Simulation summary

Within DFT-LDA, TiNb2Ru3 (P4/mmm) is found to have a N(E) within ~0.2 eV of EF of 0.992 states/eV per atom.

NaAlSi (P4/nmm) (at 6 GPa) was studied in DFT (PBEsol), where its bulk modulus B0 equals 68 GPa.

Within DFT (PBEsol), CLi (Immm) (-0.8% (001) biaxial strain) is found to have a bulk modulus B0 of 47 GPa. When unstrained CLi (Immm) is measured, the bulk modulus is 39 GPa (powder, synchrotron XRD in a diamond anvil cell).

Ga3Ni2Ru (P-3m1) was studied in DFT (PBEsol), where its calculated VBM–CBM gap equals 0.00 eV.

anti-CdCl2-type Cs2O (4.5 GPa) was studied in DFT (PBEsol), where its hole eff. mass (directional harmonic avg.) equals 1.121 m_0, its G_VRH equals 11.98 GPa, its modulus of elasticity (Hill average) equals 32.58 GPa, its elastic stiffness coefficient c11 equals 50.59 GPa and its elastic stiffness coefficient c12 equals 29.38 GPa.

Within PET-OMat-S (machine-learned potential), wurtzite BN (+1% (10-10) biaxial strain) (remark: without LO-TO splitting) is found to have an ω_max(Γ) of 1097 cm-1. As measured, unstrained BN (hexagonal layered (h-BN), P63/mmc) has a highest zone-centre phonon of 1365 cm⁻¹ (powder, Raman spectroscopy).

Within DFT (PBE), 2H-AgInO2 (P63/mmc) is found to have an atomic volume of 15.6 Å^3/atom. Experimentally, AgInO2 (R-3m) has a volume of 14.63 Å³/atom (diffraction).

Within DFT (PBEsol), AlAs (+0.75% (110) biaxial strain) is found to have a bulk modulus B0 of 69 GPa. When unstrained AlAs (zincblende, F-43m) is measured, the bulk modulus is 74.4 GPa.